DFT results

With BLYP, we obtain for Zn2PN3 in Cmc2_1 a cell volume per atom of 11.1 A^3/atom. With revPBE, we obtain for HgCr2S4 in Fd-3m a lattice parameter along the a axis of 10.419 Å. As measured, HgCr2S4 (Fd-3m) has a = 10.206 Å (spinel). Calculations on alpha′-gallium(III) sulfide in Cc with PBEsol (remark: the highest polar mode's) yield a zone-centre transverse optical phonon frequency of 393 1/cm. Experimentally, Ga2S3 (γ, F-43m) has a zone-centre TO phonon of 9.45 THz (298 K, infrared reflectivity). Calculations on Cs5P5Se12 in P-4 with rev-vdW-DF2 yield a cell volume per atom of 32.8 A^3/atom. Experimentally, it has a volume of 33.46 Å³/atom (292 K, diffraction). With PBE, we obtain for Bi2Mo3O12 in P21/c (remark: it relaxed far from the starting structure) a cell volume per atom of 15.3 A^3/atom. When it is measured, the volume is 13.99 Å³/atom (diffraction). With PBE+D3, we obtain for rhodium germanide (RhGe) in Pnma a cell volume per atom of 14.9 A^3/atom. As measured, it has a volume of 15.01 Å³/atom (diffraction). With PBE0, we obtain for Sc5Ge3 in P63/mcm a lattice parameter along the a axis of 7.928 Å and a lattice parameter c of 5.885 Å. When it is measured, a = 7.94, c = 5.88 Å (hexagonal). Calculations on chalcopyrite copper aluminum ditelluride with rVV10 yield a cell volume per atom of 28.6 A^3/atom. With vdW-DF2, we obtain for BaMnO3 in P63mc (remark: without LO-TO splitting) a highest Γ-point phonon frequency of 615 1/cm. Measurements on it find a highest zone-centre phonon of 660 cm⁻¹ (single crystal, 295 K, Raman). With vdW-DF-cx, we obtain for perovskite samarium scandate a cell volume per atom of 12.6 A^3/atom. In experiments on SmScO3 (Pnma), the volume is 12.70 Å³/atom (diffraction). With vdW-DF-cx, we obtain for tungsten oxytetrachloride (WOCl4) in I4 a ΔHf of -1.33 eV/atom. In the lab, WOCl4 (I4) shows a formation enthalpy of -671.1 kJ/mol, or -1.159 eV/atom (tetragonal, 298 K). With PET-OMATPES (a learned potential that was trained on r²SCAN), at its own relaxed structure and not DFT's, we obtain for alpha-magnesium hydride a ΔHf of -0.26 eV/atom. In the lab, it shows a formation enthalpy of -75.3 kJ/mol (298.15 K). Calculations on Rh2VSn in I4/mmm with PBEsol yield a magnetization M of 0.29 μB per atom. Calculations on praseodymium scandate (PrScO3) in Pnma with r²SCAN0 yield a static k value of 21.3. When PrScO3 (Pnma) is measured, the static permittivity is 29 (film, along b, microwave microscopy). With r2SCAN, we obtain for SrMg3SiN4 in I41/a a calculated band gap of 3.18 eV. Experimentally, it has a band gap of 3.9 eV. Calculations on Ru2MnGe in Fm-3m with r2SCAN yield a lattice parameter along the a axis of 5.983 Å. Measurements on it find a = 5.985 Å (L21, 298 K). Calculations on scheelite-type europium(II) tungstate with r²SCANh yield a calculated minimum vertical gap between the valence and conduction bands of 1.21 eV. With PBEsol, we obtain for bismuth telluroiodide (BiTeI) in P3m1 (remark: of the electrons alone, at long wavelengths) a refractive index n of 3.55 and a birefringence δ of 0.747. With B3LYP, we obtain for SrBi2O6 in P-31m a cell volume per atom of 16.5 A^3/atom. In the lab, SrBi2O6 (P-31m) shows a volume of 15.77 Å³/atom (diffraction). Calculations on ytterbium hexaboride (YbB6) in Pm-3m with HSE06, corrected for spin-orbit coupling yield a calculated band gap of 0.00 eV. As measured, it has a band gap of 0.3 eV (approximate, B 2p to Yb 5d). Calculations on cubic iron(II) disulfide with r²SCAN+D4 yield a magnetization M of 0.00 μB per atom. Calculations on BiCdO2Cl in P21/m with MS2 yield a cell volume per atom of 19.0 A^3/atom. In experiments on it, the volume is 18.65 Å³/atom (293 K, diffraction). With r²SCAN+D3, we obtain for europium(II,III) sulfide (Eu3S4) in I-43d a lattice parameter along the a axis of 8.522 Å. Experimentally, it has a = 8.537 Å (Th3P4 type). With r²SCAN, corrected for spin-orbit coupling, we obtain for niobium pentaiodide (NbI5) in P-1 a calculated minimum vertical gap between the valence and conduction bands of 0.86 eV. With OFR2, we obtain for Co3Sn2S2 in R-3m a ΔHf of -0.38 eV/atom. Calculations on chalcopyrite silver indium telluride with HSEsol yield a calculated band gap of 0.96 eV. Measurements on it find a band gap of 1.04 eV. Calculations on iron oxychloride (FeOCl) in Pmmn with vdW-DF3-opt2, Reuss's bound, as under hydrostatic pressure yield a compression modulus of 31 GPa. Experimentally, it has a bulk modulus of 45 GPa (FeOCl type, 6 K, XRD equation of state). With BLYP, we obtain for chromium aluminum carbide MAX phase (remark: in its own antiferromagnetic order) a magnetization M of 0.00 μB per atom. With r2SCAN, we obtain for low-barium disilicate a static k value of 7.7. In experiments on it, the static permittivity is 6.7 (polycrystal, 92% dense, Hakki-Coleman resonator). Calculations on 2H-zinc sulphide with vdW-DF2 yield an aggregate shear modulus of 29.7 GPa, an effective isotropic Young modulus Y of 76.0 GPa, a ν_iso of 0.282, a C11 of 100 GPa, a C12 of 42.3 GPa and a C13 of 29.9 GPa. As measured, it has a shear modulus of 33.3 GPa (single crystal), a Young's modulus of 87.3 GPa (single crystal), a Poisson's ratio of 0.31 (single crystal), a C11 of 124 GPa (single crystal, ultrasonic), a C12 of 66.3 GPa and a C13 of 45 GPa (single crystal, ultrasonic). Calculations on pyrophanite (manganese titanate) in R-3 (at the r2SCAN+U geometry) with CAM-B3LYP yield a calculated band gap of 6.67 eV. With vdW-DF2, we obtain for nickel orthotellurate (Ni3TeO6) in R3 a ΔHf of -1.02 eV/atom. Experimentally, Ni3TeO6 (R3) has a formation enthalpy of -1265 kJ/mol (powder, 298 K, transpiration vapour pressure).